Computed values

When cubic InAs (F-43m) is calculated with GW (G0W0 from HSE06), the calculated min. direct gap is 0.51 eV, the quasiparticle renormalization factor Z at the VBM is 0.75 and the Z factor at the conduction band edge is 0.77. Experiment gives it a band gap of 0.42 eV (at 2 K, by photoluminescence, on a single crystal).

We ran HSE06 hybrid DFT on AgIn(SeO3)2 (Pnma) and found that its calculated min. direct gap is 4.70 eV and its calculated E_gap with SO coupling is 4.62 eV.

When SrZn2P2 (P-3m1) is calculated with r2SCAN meta-GGA, the calculated min. direct gap is 1.27 eV. When it is measured, the smallest direct gap is 1.89 eV (powder, diffuse reflectance).

We ran HSE06 hybrid DFT on SnS (I4/m) and found that its calculated min. direct gap is 1.92 eV, its calculated E_gap with SO coupling is 1.31 eV and its calculated SOC-corrected minimum direct gap is 1.78 eV. In experiments on SnS (orthorhombic, Pnma), the band gap is 1.08 eV. In experiments on SnS (α, orthorhombic), the smallest direct gap is 1.3 eV.

When Rb2PbNp2Se6 (C2/m) is calculated with HSE06 hybrid DFT, the calculated min. direct gap is 1.88 eV.

When CaCu2GeS4 (I-42m) is calculated with HSE06 hybrid DFT, the calculated min. direct gap is 2.58 eV and the calculated E_gap with SO coupling is 2.52 eV.

When Ca2LaRhO6 (P21/c) is calculated with HSE06 hybrid DFT, the calculated min. direct gap is 1.52 eV.

When BaAu2GeSe3S (P1) is calculated with HSE06 hybrid DFT, the calculated min. direct gap is 1.25 eV, the calculated E_gap with SO coupling is 1.22 eV and the calculated SOC-corrected minimum direct gap is 1.22 eV.

We ran HSE06 hybrid DFT on C11H11N3 (C2) and found that its calculated min. direct gap is 2.85 eV and its calculated E_gap with SO coupling is 2.82 eV.

We ran HSE06 hybrid DFT on C10H10N2O4 (P21/c) and found that its calculated min. direct gap is 3.42 eV and its calculated E_gap with SO coupling is 3.42 eV.

We ran HSE06 hybrid DFT on SrEuH2Br2 (P4mm) and found that its calculated min. direct gap is 2.87 eV.

We ran r2SCAN+U+rVV10 on Fr2NaCrCl6 (Fm-3m) and found that its calculated min. direct gap is 2.79 eV and its calculated E_gap with SO coupling is 2.73 eV.

We ran HSE06 hybrid DFT on Ra2IBrF2 (P4mm) and found that its calculated min. direct gap is 5.63 eV, its calculated E_gap with SO coupling is 5.26 eV and its calculated SOC-corrected minimum direct gap is 5.26 eV.

When La2AgCuO2Se2 (P-4m2) is calculated with HSE06 hybrid DFT, the calculated min. direct gap is 2.36 eV and the calculated E_gap with SO coupling is 2.29 eV.

When tundrite-(Ce) (Na2Ce2TiSiO6(CO3)2) is calculated with r2SCAN+U, the calculated min. direct gap is 1.50 eV.

We ran HSE06 hybrid DFT on Bi2NiPtO6 (R3) and found that its calculated min. direct gap is 2.51 eV and its calculated E_gap with SO coupling is 2.43 eV.

We ran HSE06 hybrid DFT on BaCu4Te3 (Cmcm) and found that its calculated min. direct gap is 0.73 eV, its calculated E_gap with SO coupling is 0.39 eV and its calculated SOC-corrected minimum direct gap is 0.61 eV.

When C10H12INO6S (P1) is calculated with HSE06 hybrid DFT, the calculated min. direct gap is 4.81 eV, the calculated E_gap with SO coupling is 4.77 eV and the calculated SOC-corrected minimum direct gap is 4.79 eV.

We ran r2SCAN+rVV10 on Cs2LiCaI5 (Cmc21) and found that its calculated min. direct gap is 3.97 eV and its calculated E_gap with SO coupling is 3.70 eV.

We ran r2SCAN+rVV10 on K2CaThS4 (P2/m) and found that its calculated min. direct gap is 2.77 eV and its calculated E_gap with SO coupling is 2.71 eV.

We ran GW (G0W0 from r2SCAN) on Sr4Cu2O7 (P21/c) and found that its calculated min. direct gap is 2.13 eV, its quasiparticle renormalization factor Z at the VBM is 0.67, its Z factor at the conduction band edge is 0.66, its calculated E_gap with SO coupling is 1.99 eV and its calculated SOC-corrected minimum direct gap is 2.13 eV.

We ran HSE06 hybrid DFT on MnGa2O4 (Imma) and found that its calculated min. direct gap is 1.38 eV.

We ran HSE06 hybrid DFT on RaSrCo2O6 (Amm2) and found that its calculated min. direct gap is 2.69 eV and its calculated E_gap with SO coupling is 2.57 eV.

When FrEuCl3 (I4/mcm) is calculated with HSE06 hybrid DFT, the calculated min. direct gap is 2.93 eV and the calculated E_gap with SO coupling is 2.63 eV.

We ran HSE06 hybrid DFT on CrRhBr6 (C2) and found that its calculated min. direct gap is 2.78 eV.

We ran HSE06 hybrid DFT on SrAgScSe3 (P21/m) and found that its calculated min. direct gap is 1.55 eV and its calculated E_gap with SO coupling is 1.40 eV.

When Li3NbO4 (Pmn21) is calculated with HSE06 hybrid DFT, the calculated min. direct gap is 7.12 eV and the calculated E_gap with SO coupling is 6.93 eV.

When LaAu2(SO4)4 (C2/m) is calculated with HSE06 hybrid DFT, the calculated min. direct gap is 2.12 eV and the calculated E_gap with SO coupling is 2.00 eV.

We ran HSE06 hybrid DFT on SiP4H8 (P21/c) and found that its calculated min. direct gap is 4.45 eV and its calculated E_gap with SO coupling is 4.28 eV.

When Zn4O(AsO4)2 (P21/c) is calculated with HSE06 hybrid DFT, the calculated min. direct gap is 3.80 eV and the calculated E_gap with SO coupling is 3.80 eV.

When Li3LaTe3 (R-3) is calculated with HSE06 hybrid DFT, the calculated min. direct gap is 2.91 eV, the calculated E_gap with SO coupling is 2.31 eV and the calculated SOC-corrected minimum direct gap is 2.74 eV.

When Cs2CaTe2 (Ibam) is calculated with HSE06 hybrid DFT, the calculated min. direct gap is 3.36 eV, the calculated E_gap with SO coupling is 2.98 eV and the calculated SOC-corrected minimum direct gap is 3.26 eV.